{"compound": "Zr₂CoAl₈", "space_group": "P4/mmm", "method": "EAM (force field)", "remark": "doubtful: it relaxed to a cell whose proportions differ from the given one's by over 8%; without LO-TO splitting", "highest zone-center phonon frequency [cm⁻¹]": 290}
{"compound": "2H-copper(I) aluminate", "space_group": "P6₃/mmc", "system": "-2.4% equibiaxial strain in (112̄0)", "measured": "unstrained CuAlO2 (R-3m): electronic permittivity = 5.1 (single crystal, in the basal plane, fit to refractive-index dispersion from interference fringes)", "method": "DFT-PBEsol", "lowest optical phonon at the zone centre (negative if imaginary) [cm⁻¹]": 57.87, "mean electronic relative permittivity": 5.755, "long-wavelength refractive index (mean over directions)": 2.399}
{"compound": "CrRu2Pb", "space_group": "R-3m", "method": "DFT-PBEsol", "bulk modulus [GPa]": 212}
{"compound": "Al₃N₂As", "space_group": "P3m1", "method": "SevenNet-l3i5 (machine-learned potential)", "remark": "doubtful: it relaxed to a cell whose proportions differ from the given one's by over 8%", "volume [Å³ per atom]": 13}